First-principles data

| crystal | symmetry | case | functional | remark | result | observed |
|---|---|---|---|---|---|---|
| MgCdS₂ | P3m1 | +4.5% uniaxial strain along [11-20] | BLYP | - | theoretical smallest direct gap 1.687 eV | - |
| MgZn₂S₂Se | P3m1 | - | SevenNet-0 (machine-learned potential) | - | shear modulus (Hill average) 24.19 GPa; Young's modulus (Hill average) 63.97 GPa; elastic constant C11 94.16 GPa; elastic constant C12 46.51 GPa; elastic constant C13 37.73 GPa; elastic constant C33 107.4 GPa | - |
| La₂YScO₆ | P3m1 | - | DFT (PBE) | - | mean electron effective mass 1.31 m_e | - |
| Tl₂Ga₂SeTe₃ | Cmmm | - | DFT (PBE) | - | formation energy -0.41 eV/atom | - |
| Cu3Ti-type Cu₃Sn | - | at 3 GPa | WC | - | theoretical band gap 0.00 eV | Cu3Sn (Cmcm) at ambient pressure: band gap 0 eV (metallic, no gap) |
| FeCoPtNi | Pmmm | -1.5% uniaxial strain along [010], other dimensions held | DFT (PBEsol) | doubtful: the k-mesh, or the interpolation on it, may be too coarse | density of states within about 0.2 eV of the Fermi level 0.726 states/eV per atom; mean Fermi velocity 3.670 10⁵ m/s; spin polarisation near the Fermi level -35.35 % | - |
| AlCu | Pm-3m | - | DFT (PBEsol) | - | lattice constant a 2.952 Å; density 5.844 g/cm³; mean distance to the nearest neighbour 2.556 Å | AlCu (η, C2/m): density 5.31 g/cm³ |
| ScInN₂ | R3̄m | -0.75% biaxial strain in the (0001) plane | AM05 | - | theoretical band gap 1.77 eV | - |
| BiTaS4 | Cmmm | - | MACE-MPA-0 (machine-learned potential) | - | lowest optical phonon at the zone centre (negative if imaginary) -60.83 cm⁻¹ | - |
| Ge₂Bi₂SeTe₄ | Cm | - | HSE06@PBE | doubtful: the k-points may have missed a band edge, or a crossing of bands | theoretical band gap 0.44 eV | - |
| wurtzite ZnO | P6₃mc | - | PBE+D3(BJ) | - | transverse speed of sound in a polycrystal 2.648 km/s; elastic Debye temperature 387.5 K | transverse speed of sound 2835 m/s, or 2.835 km/s (ceramic, microwave sintered, extrapolated to zero porosity, ultrasonic velocity), Debye temperature 416 K (wurtzite, calorimetric, low-temperature limit) |
| NbAs | I4₁md | +1.2% uniaxial strain along [001] | SevenNet-l3i5 (machine-learned potential) | - | volume 17.9 Å³/atom | unstrained NbAs (I41md): volume 17.39 Å³/atom (diffraction) |
| Al₄P₃As | R3m | - | PBE+D3(BJ) | - | volume 20.9 Å³/atom | - |
| Hf₂Nb₃N₅ | R3̄m | - | DFT-LDA | - | density of states within about 0.2 eV of the Fermi level 0.405 states/eV per atom | - |
| Hf₂TiNb₃N₆ | P3m1 | +1.5% uniaxial strain along [11-20] | DFT (PBEsol) | - | density of states within about 0.4 eV of the Fermi level 0.395 states/eV per atom | - |
| CsNa2Ni2F7 | I4/mmm | - | PBE+U | - | net magnetic moment 0.00 μB/atom | - |
| TaCu | C2/m | - | PET-OMat-S (machine-learned potential) | - | lowest optical phonon at the zone centre (negative if imaginary) 58.34 cm⁻¹ | - |
| ZnSe | P6₂22 | - | PET-OMAD-S+D3(BJ) (machine-learned potential) | - | volume 19.4 Å³/atom | ZnSe (F-43m): volume 22.55 Å³/atom (diffraction) |
| HfSi₄Ge₅ | Cm | - | DFT (PBEsol) | - | volume 22.4 Å³/atom | - |
| MgCd₂Te₃ | P3m1 | - | HSE06@PBE | - | theoretical band gap 1.81 eV | - |
| rutile TiO2 | P42/mnm | -3% biaxial strain in the (001) plane | HSEsol | - | theoretical band gap 3.35 eV | unstrained TiO2 (rutile, P42/mnm): band gap 3.0 eV (bulk) |
| α-Sn | - | - | DFT (PBEsol) | - | density of states within about 0.2 eV of the Fermi level 0.048 states/eV per atom | - |
| MnZn₄S₅ | P3m1 | -2.4% biaxial strain in the (11-20) plane | DFT (PBE) | - | largest spin moment on one atom 4.277 μB; energy relative to the unstrained cell 8.756 meV/atom; mean in-plane stress, positive in tension -2.749 GPa | - |
| ZnGa2Te4 | Fmm2 | - | DFT (PBE) | - | volume 31.3 Å³/atom | - |